Calculated properties

Q: What does DFT (PBEsol) give for SiGe₅P₈ (space group Pm)?
A: The atomic volume is 22.3 Å³/atom.

Q: What does PET-OMat-S (machine-learned potential) give for CoRuB (space group Fmmm)?
A: The atomic volume is 10.1 Å³/atom.

In the lab, Ta2O5 (Pmmm) shows a volume of 12.73 Å³/atom (diffraction).
Task: estimate the DFT-LDA result for Ta2O5 (space group Cmmm) (started as Cmmm).
Answer: atomic volume 13.6 Å³/atom

Q: What does rVV10 give for In₂As₄N₃Sb₃ (space group P3m1)?
A: The atomic volume is 22.1 Å³/atom.

Task: estimate the PET-OMat-S (machine-learned potential) result for α-Ge₃N₄ (+2% biaxial strain parallel to (0001)).
Answer: atomic volume 13.1 Å³/atom

Task: estimate the PET-OMat-S (machine-learned potential) result for NaTlZn2Br6 (space group Pmm2) (at 5 GPa).
Answer: atomic volume 26.0 Å³/atom

Q: What does DFT (PBE) give for TiMg₂SiO₆ (space group R3)?
A: The atomic volume is 9.8 Å³/atom.

Q: What does DFT (PBE) give for AlBN₂ (space group P3m1) (-0.8% biaxial strain parallel to (0001))?
A: The atomic volume is 8.3 Å³/atom.

Q: What does PET-OMAD-S (machine-learned potential) give for IrMn₃ (space group P6₃/mmc)?
A: The atomic volume is 11.2 Å³/atom.

Q: What does DFT-LDA give for Ni₄SiGe₃ (space group Pm)?
A: The atomic volume is 12.5 Å³/atom.

Task: estimate the MACE-MPA-0+D3(BJ) (machine-learned potential) result for MgZnSn2O6 (space group R3).
Answer: atomic volume 11.5 Å³/atom

Task: estimate the GFN1-xTB (tight binding) result for Ge₃Sn (space group P3m1).
Answer: atomic volume 26.2 Å³/atom